Calculated properties

AlPO₂S₂ [#1] | EV93 | m_e* 0.89 m_0
Cs₂Ag₂HfSe₃S [#1] | DFT (PBEsol) | m_e* 0.31 m_0
SnC₇ [#215] | EV93 (remark: doubtful) | m_e* 0.47 m_0
Rb₂AuAs [#63] | r2SCAN meta-GGA | m_e* 0.38 m_0
Cs₂Mg₃SiAs₄ [#21] | r2SCAN meta-GGA (remark: doubtful) | m_e* 0.28 m_0
Ba2Zn2O2SeTe [P3m1] | r²SCAN+D3(BJ) | m_e* 0.24 m_0
ordered Cs₀.₅K₁.₅AgSb [#6] | r2SCAN meta-GGA | m_e* 0.33 m_0
germylrubidium [#11] | DFT-LDA | m_e* 0.89 m_0
Ca4MgTe2S3 [Imm2] | DFT-LDA (remark: doubtful) | m_e* 0.41 m_0
In3PAs2 [Imm2] | r2SCAN meta-GGA | m_e* 0.03 m_0
TiZrSnS₆ [#8] | vdW-DF2 | m_e* 0.82 m_0
Rb2NaAlF6 [P-3m1] | DFT (PBEsol) | m_e* 0.58 m_0
IrGaS [Pmn21] | DFT (PBEsol) | m_e* 0.54 m_0
AgInSe₂O₈ [#12] | DFT (PBEsol) | m_e* 0.40 m_0
Mg2CdZn2Te5 [Imm2] | HLE16 | m_e* 0.20 m_0
K₂NaSbS₂Se₂ [#42] | DFT (PBEsol) | m_e* 0.70 m_0
ordered Mg₀.₅Zn₀.₅Se [#31] | HLE17 | m_e* 0.23 m_0
TeAsBr [P3m1] | BEEF-vdW | m_e* 0.24 m_0
Na3LiH4Se4 [P1] | r2SCAN meta-GGA | m_e* 0.39 m_0
RbCa₃ZnPAs₂ [#25] | PBEsol+D3(BJ)+U | m_e* 0.27 m_0
Rb₂TeBr₅Cl [#79] | r²SCAN+D3(BJ)-ATM | m_e* 0.49 m_0
Pb4CdSTe4 [R3m] | HSE12s+SOC | m_e* 0.08 m_0
Y2Ga2Al3As7 [R3m] | r²SCAN+D3(BJ) | m_e* 0.13 m_0
NaSbO2 [C2/c] | optB88-vdW | m_e* 0.43 m_0
CsYSSe [R3m] | r2SCAN meta-GGA | m_e* 0.54 m_0
Hf4Pt3NiGe4 [R3m] | r2SCAN meta-GGA | m_e* 1.11 m_0
B5P2As2Sb [R3m] | r2SCAN meta-GGA | m_e* 0.30 m_0
VCr3Se5S [P1] | HISS | m_e* 0.35 m_0
rock-salt cesium fluoride [#225] | r2SCAN meta-GGA | m_e* 0.42 m_0
cadmium stannate [#12] | HISS | m_e* 0.25 m_0 [observed: Cd2SnO4 (alloy, Fd-3m): electron mass 0.33 m_e (film, conductivity)]
AgLi₄NBr₂ [#166] | r²SCAN+D4 | m_e* 0.30 m_0
ZrMo₂Se₈ [#164] | r²SCAN+D3(BJ) | m_e* 0.72 m_0